DFT results

With PBEsol, we obtain for SbRh$_3$ (space group Pm$\bar{3}$m) a volume of 15.0 Å³ per atom. Calculations on Nb (niobium) (space group Cccm) with GFN1-xTB (tight binding) yield a volume of 19.8 Å³ per atom. In experiments on Nb (Im-3m), the volume is 18.07 Å³/atom (diffraction). With HSE06, we obtain for PbSi$_7$C$_2$Ge$_6$ (space group Imm2) a volume of 18.8 Å³ per atom. With PBEsol, we obtain for RbNbSe$_3$ (space group Cmc2$_1$) ((001)-plane biaxial strain: -1%) a volume of 26.9 Å³ per atom. Calculations on In$_2$Ga$_2$BSb$_5$ (space group I$\bar{4}$m2) with HISS yield a volume of 28.2 Å³ per atom. Calculations on HgSbAs (space group R3m) with PBEsol yield a volume of 25.8 Å³ per atom. Calculations on MgZr2Si (space group P4/mmm) with r2SCAN yield a volume of 19.3 Å³ per atom. With PBEsol, we obtain for Cs$_2$Ge$_2$BrCl$_5$ (space group Cm) a volume of 30.2 Å³ per atom. Calculations on Co$_2$NbSi$_2$ (space group I4/mmm) with vdW-DF3-opt2 yield a volume of 12.6 Å³ per atom. With PBEsol, we obtain for LiScRhP (space group F-43m) a volume of 13.5 Å³ per atom. Calculations on CSe (space group Pnma) (at 0.5 GPa) with HSE06+D3 yield a volume of 29.0 Å³ per atom. Calculations on RbNbO$_3$ (rubidium niobate) (space group P4mm) with PBEsol yield a volume of 16.0 Å³ per atom. When RbNbO3 (P-1) is measured, the volume is 17.27 Å³/atom (diffraction). Calculations on WZnAl$_2$ (space group I4/mmm) with PBEsol yield a volume of 14.5 Å³ per atom. Calculations on ScInSe$_2$ (space group P6$_3$/mmc) ((0001)-plane biaxial strain: -1%) with PBEsol yield a volume of 23.8 Å³ per atom. Calculations on NiB$_4$ (space group R$\bar{3}$m) ((0001)-plane biaxial strain: +1%) with MACE-MPA-0 (machine-learned potential) yield a volume of 7.5 Å³ per atom. Calculations on SnSi$_3$ (space group Pmm2) with HISS yield a volume of 23.0 Å³ per atom.